First-principles data

Crystal; Space group; Case; Theory; Remark; V/N [Å3/atom]; experiment
LiRuAs2O6; R3; -; PBEsol; not the ground state; 12.8; -
tetragonal YCuOSe; No. 129; at 7.5 GPa; N12; -; 14.6; -
tetragonal Ag2ZnSnS4; No. 82; at 8 GPa; PBEsol; -; 20.2; -
monoclinic CaZnSn; No. 12; -; N12; -; 23.1; CaZnSn (P63mc): volume 23.86 Å³/atom (diffraction)
Ti2N; P-3m1; -; r²SCAN; -; 12.3; Ti2N (I41/amd): volume 12.58 Å³/atom (diffraction)
cubic inverse perovskite Ca3SiO; -; -; BEEF-vdW; -; 21.2; Ca3SiO (Pnma): volume 20.98 Å³/atom (diffraction)
MgAg2GeS4; I-4; -; r²SCAN; -; 22.3; -
cubic Cu3AsS4; No. 215; -; r²SCAN+D4; -; 17.9; Cu3AsS4 (Pmn21): volume 18.27 Å³/atom (diffraction)
orthorhombic Mo2IrNi; No. 47; -; PET-OMAD-S (machine-learned potential); -; 13.7; -
Cu3Sc3SeS5; P31m; -; PBEsol; -; 20.6; -
orthorhombic CdHgZnTe3; No. 44; -; r²SCAN; -; 33.0; -
tetragonal RbKMgCl4; No. 107; -; PET-OMat-S (machine-learned potential); -; 29.1; -
cubic ScRhNiCu; No. 216; -; LAK; -; 14.6; -
trigonal Al3As2Sb; No. 156; -; LDA; -; 24.3; -
ZnAl2GeO6; R3; -; BLYP; -; 9.7; -
HAlO2; R3m; -; LDA; doubtful: the cell isn't fully relaxed; 7.6; HAlO2 (Pnma): volume 7.38 Å³/atom (diffraction)